PET-OMat-S (machine-learned potential) predicts that NaRhO2 in Fd-3m, No. 227 has an average volume per atom of 11 Å3/atom. As measured, NaRhO2 (R-3m) has a volume of 10.75 Å³/atom (diffraction).

DFT (PBEsol) predicts that R8 germanium (-1.5% biaxial strain in the (11-20) plane) has a unit-cell parameter c of 5.772 Å, a calculated density of 5.982 g/cm3, an average nearest-neighbor distance of 2.470 Å, a minimum first-shell coordination distance d_min of Ge of 2.465 Å, a longest Ge bond length in the first coordination shell of 2.526 Å and a perpendicular strain ε⊥ along the (11-20) normal of 0.948 %. When unstrained Ge (Fd-3m) is measured, the density is 5.4 g/cm³ (single crystal, 298 K).

DFT (PBEsol) gives iron diboride in P6/mmm, No. 191 an average volume per atom of 7 Å3/atom. As measured, it has a volume of 8.12 Å³/atom (diffraction).

r2SCAN meta-GGA gives ZrTi2N3 in C2/m, No. 12 (+2.4% biaxial strain in the (010) plane) a longest N bond length in the first coordination shell of 2.371 Å and a perpendicular strain ε⊥ along the (010) normal of -1.485 %.

PBE0@PBE gives MgZnAl4O8 in F-43m, No. 216 (+0.75% biaxial strain in the (001) plane) a theoretical min. direct gap of 6.822 eV.

GW (G₀W₀@PBEsol) gives GeSi2 in P-3m1, No. 164 (+2% biaxial strain in the (0001) plane, other dimensions held) a theoretical band gap of 0.8 eV.

HSE06 hybrid DFT predicts that HfSSe in Cm, No. 8 has a theoretical band gap of 1.5 eV.

PET-OMat-S (machine-learned potential) predicts that α-MnS in Fm-3m (remark: not the ground state; without LO-TO splitting) has an ω_max(Γ) of 259 cm^-1. In experiments on it, the highest zone-centre phonon is 185 cm⁻¹ (rock salt, infrared reflectance).

PET-OMat-S (machine-learned potential) gives AgInAsCl in I212121, No. 24 (-2% biaxial strain in the (001) plane) an E_strained − E_unstrained of 2.643 meV atom⁻¹ and a mean in-plane stress (negative in compression) of -0.645 GPa.

PET-OMat-S (machine-learned potential) predicts that L12 TiPt3 in Pm-3m, No. 221 has an aggregate compressional wave velocity VP of 4.619 km s⁻¹, a polycrystalline transverse sound velocity of 2.452 km s⁻¹ and a θD from elastic constants of 328.2 K.

MS2 predicts that Li2TaNbO6 in I4mm (+0.75% biaxial strain in the (001) plane) has a theoretical min. direct gap of 2.046 eV.

PET-OMAD-S (machine-learned potential) gives Ti2HfCN2 in P3m1, No. 156 a lowest zone-centre optic mode frequency (negative when imaginary) of 144.5 cm^-1.

HSE06@PBE predicts that β-yttrium disilicate in C2/m, No. 12 has a theoretical band gap of 6.7 eV.

DFT (PBEsol) gives HZO in P4/mmm, No. 123 a formation energy of -3.6 eV per atom.

DFT-LDA gives CuBi2TiO6 in P4mm, No. 99 a magnetic moment per atom of 0.1 μ_B/atom.

GW (G₀W₀@PBE) predicts that silica in P6422, No. 181 (+4.5% biaxial strain in the (0001) plane) has a theoretical min. direct gap of 8.737 eV. Experimentally, unstrained SiO2 (P42/mnm) has an optical gap of 8.75 eV (single crystal, 290 K, optical absorption threshold).